DFT results

* Ge5 Ir4 in P-4c2: DFT (r2SCAN) (remark: has imaginary modes; may be too low, without LO-TO splitting) highest phonon frequency 319 cm-1
* jervisite (NaScSi<sub>2</sub>O<sub>6</sub>): DFT (r2SCAN) highest phonon frequency 1150 cm-1, highest longitudinal phonon frequency at gamma 1150 cm-1, mean phonon frequency 470 cm-1, Debye temperature of the mean phonon frequency 902 K, widest phonon gap 125 cm-1, zero point energy 87.4 meV/atom
* Sr5Bi3 in P63/mcm: r2SCAN+rVV10 (remark: may be too low, without LO-TO splitting) highest phonon frequency 156 cm-1
* wurtzite AgI: r2SCAN+rVV10 highest phonon frequency 127 cm-1, mean phonon frequency 77 cm-1, Debye temperature of the mean phonon frequency 147 K, widest phonon gap 16 cm-1, zero point energy 14.3 meV/atom, isochoric specific heat at 298 K 0.209 J/(g K) [measured: Debye temperature 116 K (β, single crystal)]
* F5 Pd1 in C2/c: r2SCAN+rVV10 (remark: may be too low, without LO-TO splitting) highest phonon frequency 676 cm-1
* C1 Co2 Mo4 in Fd-3m: DFT (r2SCAN) highest phonon frequency 665 cm-1, mean phonon frequency 249 cm-1, Debye temperature of the mean phonon frequency 477 K, widest phonon gap 286 cm-1, zero point energy 46.2 meV/atom, isochoric specific heat at 298 K 0.295 J/(g K)
* YCu3S3 in R-3: DFT (r2SCAN) highest phonon frequency 338 cm-1, mean phonon frequency 176 cm-1, Debye temperature of the mean phonon frequency 337 K, widest phonon gap 47 cm-1, zero point energy 32.6 meV/atom, isochoric specific heat at 298 K 0.432 J/(g K)
* Ge1 S1 in P3m1: r2SCAN+rVV10 highest phonon frequency 385 cm-1, highest longitudinal phonon frequency at gamma 385 cm-1, mean phonon frequency 189 cm-1, Debye temperature of the mean phonon frequency 362 K, widest phonon gap 103 cm-1, zero point energy 35.1 meV/atom
* Ba4CaMn2MoO12 in R3m: r2SCAN+U highest phonon frequency 868 cm-1, highest longitudinal phonon frequency at gamma 867 cm-1, mean phonon frequency 317 cm-1, Debye temperature of the mean phonon frequency 608 K, widest phonon gap 33 cm-1, zero point energy 59.0 meV/atom
* Fe2TiSi in Fm-3m: DFT (r2SCAN) highest phonon frequency 470 cm-1, highest longitudinal phonon frequency at gamma 444 cm-1, mean phonon frequency 298 cm-1, Debye temperature of the mean phonon frequency 571 K, widest phonon gap 0 cm-1, zero point energy 55.4 meV/atom
* CoO2 in C2/m: r2SCAN+U+rVV10 highest phonon frequency 715 cm-1, highest longitudinal phonon frequency at gamma 715 cm-1, mean phonon frequency 455 cm-1, Debye temperature of the mean phonon frequency 874 K, widest phonon gap 0 cm-1, zero point energy 84.7 meV/atom
* Ca3Fe2Si3O12 in Ia-3d: r2SCAN+U highest phonon frequency 993 cm-1, mean phonon frequency 440 cm-1, Debye temperature of the mean phonon frequency 845 K, widest phonon gap 192 cm-1, zero point energy 81.9 meV/atom, isochoric specific heat at 298 K 0.680 J/(g K) [measured: Debye temperature 721 K (from elastic constants, measured elastic constants)]
* Ba2 Ni3 O8 in C2/m: r2SCAN+U highest phonon frequency 690 cm-1, highest longitudinal phonon frequency at gamma 689 cm-1, mean phonon frequency 372 cm-1, Debye temperature of the mean phonon frequency 714 K, widest phonon gap 11 cm-1, zero point energy 69.2 meV/atom
* O6 Sr2 Ta1 V1 in I4/m: r2SCAN+U highest phonon frequency 841 cm-1, mean phonon frequency 326 cm-1, Debye temperature of the mean phonon frequency 625 K, widest phonon gap 62 cm-1, zero point energy 60.6 meV/atom, isochoric specific heat at 298 K 0.394 J/(g K)
* I2 O5 in P2<sub>1</sub>/c: r2SCAN+rVV10 highest phonon frequency 843 cm-1, highest longitudinal phonon frequency at gamma 843 cm-1, mean phonon frequency 338 cm-1, Debye temperature of the mean phonon frequency 649 K, widest phonon gap 53 cm-1, zero point energy 62.9 meV/atom
* Ge2 W1 in Pnma: DFT (r2SCAN) highest phonon frequency 286 cm-1, mean phonon frequency 189 cm-1, Debye temperature of the mean phonon frequency 362 K, widest phonon gap 0 cm-1, zero point energy 35.1 meV/atom, isochoric specific heat at 298 K 0.211 J/(g K)